DFT results

At the r2SCAN+rVV10 level, ZrSnSe3Te (space group P3m1, trigonal) (remark: without LO-TO splitting) shows a highest zone-center phonon frequency of 246 cm-1.
At the GGA-PBEsol level, Ge2SiN4 (space group Fd-3m) (remark: without LO-TO splitting) shows a highest zone-center phonon frequency of 856 cm-1.
At the HSE06 level, Mg3Zn3Se5Te (space group P3m1, trigonal) shows a mean electron effective mass of 0.17 m_e.
At the r²SCAN level, ordered Cs0.5K0.5BiO2 (space group C2, monoclinic) shows a volume of 22 Å³/atom.
At the rev-vdW-DF2 level, GaAl3N3Sb (space group P3m1, trigonal) shows a density of states within about 0.2 eV of the Fermi level of 0.142 states/eV per atom.
At the HSE06 level, ordered Cd0.25Zn0.75Se0.5Te0.5 (space group R3m, rhombohedral) (+0.75% uniaxial strain along [11-20]) shows a calculated band gap of 0.9 eV.
At the GGA-PBEsol level, ordered BaSr3.5Ca0.5Mg (space group I4mm, tetragonal) shows a volume of 47 Å³/atom.
At the HSE06 level, ScSbGa2O6 (space group Pcc2, orthorhombic) shows a mean distance from Sb to its 6 nearest neighbours of 2.315 Å.
At the DD-PBE0 level, alpha-PbO (space group P4/nmm, tetragonal) (+3% uniaxial strain along [001]) shows a calculated band gap of 2.1 eV. As measured, unstrained PbO (tetragonal alpha-PbO, P4/nmm) has a band gap of 1.9 eV (optical measurement).
At the mBEEF level, Ba2ScBiO6 (space group R-3) (-2% biaxial strain in the (0001) plane) shows a calculated band gap of 2.3 eV.
At the HISS level, Tl2SnZn2Te4 (space group C2/m, monoclinic) shows a calculated band gap of 1.0 eV.
According to GGA-PBEsol, La2FeSn (space group R3m, rhombohedral) (remark: not the ground state) has a density of states within about 0.2 eV of the Fermi level of 1.192 states/eV per atom, a mean Fermi velocity of 1.721 10⁵ m/s, a spin polarisation near the Fermi level of -28.34 % and a largest spin moment on one atom of 1.508 μB.
According to SevenNet-l3i5 (machine-learned potential), V2In3 (space group C2/m, monoclinic) (remark: doubtful: it relaxed to a cell whose proportions differ from the given one's by over 8%) has a formation energy of 0.2 eV/atom.
According to rev-vdW-DF2, ScTa2Al4 (space group I4/mmm, tetragonal) has a density of states within about 0.2 eV of the Fermi level of 0.420 states/eV per atom.
At the r2SCAN+D3(BJ)-ATM level, Ca2RhLiN (space group P4/mmm) (on the lattice of Ca2RhAgN) shows a density of states within about 0.2 eV of the Fermi level of 0.485 states/eV per atom.
According to HSE06, Ta3Mo5 (space group Fmmm, orthorhombic) has a formation energy of -0.1 eV/atom.
According to r²SCAN, Ag3InGa2Te6 (space group C2, monoclinic) has a highest zone-centre vibration of the computed cell of 211.9 cm⁻¹ and an energy of mixing from AgGaTe2 and AgInTe2 in the P-4m2 structure of -1.391 meV/atom.
At the MS1 level, Y2ZnPt3 (space group R-3m, rhombohedral) shows a volume of 18 Å³/atom.
According to r²SCAN, ordered GaP0.75As0.25 (space group P3m1, trigonal) (+1% biaxial strain in the (11-20) plane, other dimensions held) (remark: without LO-TO splitting) has a highest zone-center phonon frequency of 372 cm-1.
At the vdW-DF2 level, Ga2B2N3Sb (space group R3m, rhombohedral) shows a density of states within about 0.2 eV of the Fermi level of 0.106 states/eV per atom.
According to PET-OMat-S (machine-learned potential), SrMgTiPt2 (space group I-4m2, tetragonal) has a formation energy of -0.8 eV/atom.
According to r²SCAN, SrCuAsF (space group P4/nmm, tetragonal) (remark: without LO-TO splitting) has a highest zone-center phonon frequency of 295 cm-1.
According to r²SCAN, rock-salt InN (space group Fm-3m) (remark: doubtful) has a lattice constant a of 4.655 Å and a mean distance to the nearest neighbour of 2.328 Å.
At the HSE06 level, MAX-phase Mo2GaC (+1% uniaxial strain along [1-100]) shows a density of states within about 0.2 eV of the Fermi level of 0.443 states/eV per atom, an energy relative to the unstrained cell of 0.994 meV/atom and a uniaxial stress, positive in tension of 1.966 GPa.
At the GGA-PBEsol level, CuAu-ordered CuInS2 (space group P-4m2) (+2% biaxial strain in the (100) plane) shows a lowest optical phonon at the zone centre (negative if imaginary) of 67.42 cm⁻¹.
At the GGA-PBEsol level, Ge4C (space group R3m) shows a density of states within about 0.2 eV of the Fermi level of 0.145 states/eV per atom.
According to r2SCAN-L, NbIrCuAl (space group F-43m, cubic) has a formation energy of -0.5 eV/atom.
At the r²SCAN level, Zr4PdHg (space group P4/mmm, tetragonal) shows a lattice constant a of 3.335 Å, a lattice constant c of 11.45 Å, a density of 8.765 g/cm³ and a mean distance to the nearest neighbour of 2.989 Å.
According to HSE06, Hf2Nb3Pt (space group R-3m, rhombohedral) has a bulk modulus of 176 GPa.
At the r²SCAN level, Ag2GeSTe2 (space group Cmc21) shows a calculated band gap of 0.2 eV.
At the r2SCAN-L level, TiAlC2 (space group P4/mmm, tetragonal) shows a formation energy of -0.2 eV/atom.
According to r2SCAN+D3(BJ), Hf2VSe4Te2 (space group P3m1, trigonal) has a lowest optical phonon at the zone centre (negative if imaginary) of 17.09 cm⁻¹.